Simulation summary

Crystal, Space group, Method, Result, experiment
C17H17N3O4, No. 1, r2SCAN+rVV10 shifted to the HSE06 gap, onset of direct absorption at 1 per μm 3.85 eV; theoretical onset above band gap 0.08 eV; onset of direct absorption at 10 per μm 3.90 eV; direct absorption at 589 nm 0.00 per μm; efficiency of an ideal solar cell 0.5 μm thick by direct absorption 0.2 %, -
La2SnSe4, C2/m, r2SCAN + SOC, valence spin splitting 0.00 meV; valence spin splitting coefficient α 0.00 eV Å; conduction spin splitting 0.00 meV; conduction spin splitting coefficient α 0.00 eV Å, -
Fe2CoRuSb8, No. 10, r²SCAN, mean Bader basin volume (Fe) 13.1 Å³; mean Bader basin volume (Co) 13.5 Å³; mean Bader basin volume (Ru) 18.3 Å³; mean Bader basin volume (Sb) 23.8 Å³, -
Zr2Co3Ge, R-3m, r²SCAN, volume 14.0 Å³/atom, -
YPd2P2, No. 129, r²SCAN, absorption of a small sphere in water (400 to 700 nm) 17 μm²/μm³; absorption of a small sphere in water (700 to 1350 nm) 6.7 μm²/μm³, -
RbGa3, I-4m2, r²SCAN, electron mass (in the ab plane) 0.57 m_e; electron mass (along c) 1.1 m_e, -
MgCrO3, No. 62, r2SCAN+U, theoretical band gap 0.35 eV, -
Hf3O3N2, No. 63, r²SCAN, distance to the next valence band 0.11 eV, -
La(CO3)(OH), No. 19, r²SCAN, hole mass (along a) 2.6 m_e; hole mass (along b) 5.0 m_e; hole mass (along c) 25 m_e, -
NdHg2, No. 191, r²SCAN, volume 25.3 Å³/atom, NdHg2 (P-3m1): volume 24.44 Å³/atom (diffraction)
La3Co2Ge4, No. 12, r²SCAN, field gradient Vzz (Co) -8.47 ×10²¹ V/m²; field gradient's asymmetry (Co) 0.73; quadrupole coupling size (Co) 86.0 MHz; highest NQR line (Co) 17.4 MHz, -
PbNpO2(TeO3)2, C2/m, r2SCAN+rVV10, electron mass within layers 2.8 m_e; electron density of states mass 6.3 m_e; effective density of conduction states at 300 K 4e+20 per cm³; distance to the next conduction band of its spin 0.08 eV; hole density of states mass 29 m_e; effective density of valence states at 300 K 4e+21 per cm³, -
Cs2NaCrI6, P-3m1, r2SCAN+U+rVV10, electron effective mass 2.20 m_e, -
C10H12Cl2O4, No. 14, r2SCAN+rVV10, distance to the next valence band 0.00 eV, -
C12H22N4O2, No. 43, r2SCAN+rVV10, mean Bader charge (C) 0.49 e; mean Bader charge (H) 0.07 e; mean Bader charge (O) -1.26 e; mean Bader charge (N) -1.21 e, -
Ba2SrHf2O7, No. 139, r²SCAN, "electrons per atom (filled shells, Ba 5p) 5.9; band centre from the valence band top (filled shells, Ba 5p) -10.66 eV; electrons per atom (filled shells, Hf 5d) 1.8; band centre from the valence band top (filled shells, Hf 5d) -2.74 eV; electrons per atom (filled shells, O 2p) 5.1; band centre from the valence band top (filled shells, O 2p) -1.58 eV", -
Ti2RuGa3, P63/mmc, r²SCAN, formation energy -0.50 eV/atom, -
CsEu2Cl6, No. 162, r2SCAN+rVV10, volume 36.6 Å³/atom, -
Co6AlGe, P4/mmm, r²SCAN, volume 11.6 Å³/atom, -
CuTe2Se2, No. 15, r2SCAN+rVV10, volume 25.9 Å³/atom, -
Co2AuAl3, No. 123, r²SCAN, elastic constant (C11) 246 GPa; elastic constant (C12) 127 GPa; elastic constant (C13) 126 GPa; elastic constant (C33) 231 GPa; elastic constant (C44) 98.8 GPa; elastic constant (C66) 114 GPa, -
Cs2Cu2PaS4, No. 12, r2SCAN+rVV10, "band centre from the valence band top (filled shells, Pa 5f) -2.05 eV; electrons per atom (filled shells, S 3p) 4.8; band centre from the valence band top (filled shells, S 3p) -4.45 eV", -
Pt3In7, No. 229, r²SCAN, mean Bader basin volume (Pt) 23.7 Å³; mean Bader basin volume (In) 20.5 Å³, -
Na2ScPuO6, No. 148, r²SCAN, "sizes of spin moments (with spin-orbit coupling, Pu) 1.06 μB", -